Calculated properties

| compound | space group | system | method | formation energy [eV/atom] | experimental value |
|---|---|---|---|---|---|
| AsNV3 | Cmcm, No. 63 | - | GGA-PBEsol | -0.9 | - |
| TaIr3Sn5 | P3m1 | - | r²SCAN | -0.4 | - |
| CeB2C2 | P4/mbm | - | r2SCAN+rVV10 | -0.5 | - |
| Ag3Mo2O8 | P-1, No. 2 | - | r²SCAN | -1.4 | - |
| B2Bi2O12Si3 | I2_13, No. 199 | - | r²SCAN | -2.4 | - |
| NpIr2Si2 | I4/mmm | - | r²SCAN | -1.0 | - |
| AcGaPdSi2 | I4mm, No. 107 | - | r²SCAN | -0.7 | - |
| FNZr | R-3m, No. 166 | - | r2SCAN+rVV10 | -2.8 | - |
| Cl6Li2Zr | R-3, No. 148 | - | r2SCAN+rVV10 | -2.2 | - |
| BrIPtTe | P2_1/m, No. 11 | - | optB86b-vdW | -0.3 | - |
| Nb2Sn5 | C2/m, No. 12 | - | r2SCAN+rVV10 | -0.1 | - |
| Na2CdSiO4 | I-4 | - | GGA-PBEsol | -2.0 | - |
| As4MgSc2Zr | Cmmm, No. 65 | - | r²SCAN | -1.3 | - |
| C6CaGa2Mg | P6mm, No. 183 | - | r²SCAN | -0.1 | - |
| CsCu2NbTe4 | Ama2, No. 40 | - | r2SCAN+rVV10 | -0.6 | - |
| Ca2ZnSi2O7 | P-421m | - | r²SCAN | -3.0 | - |
| TlCoS2 | R-3m | - | r2SCAN+rVV10 | -0.4 | - |
| cubic Al3Ti | - | - | r²SCAN | -0.4 | Al3Ti (I4/mmm): formation enthalpy -35 kcal/mol (298 K) |
| I2Mn2Te | P-3m1, No. 164 | - | r2SCAN+rVV10 | -0.7 | - |
| NiSe2 | P-3m1, No. 164 | - | r2SCAN+rVV10 | -0.3 | NiSe2 (Pa-3): formation enthalpy -108.9 kJ/mol, or -0.3762 eV/atom (298 K, quoted from Gmelin's Handbook of Inorganic Chemistry) |
| AsCuGeZr | P4/nmm, No. 129 | - | r²SCAN | -0.7 | - |
| Ge2Pt2Th | P4/nmm, No. 129 | - | r2SCAN+rVV10 | -1.0 | - |
| In2N4Sc2Zr3 | R-3m, No. 166 | NM calculation | r²SCAN | -1.5 | - |
| S3Y2 | R-3c, No. 167 | - | r2SCAN+rVV10 | -2.4 | S3Y2 (P21/m): formation enthalpy -1180 kJ/mol (298 K) |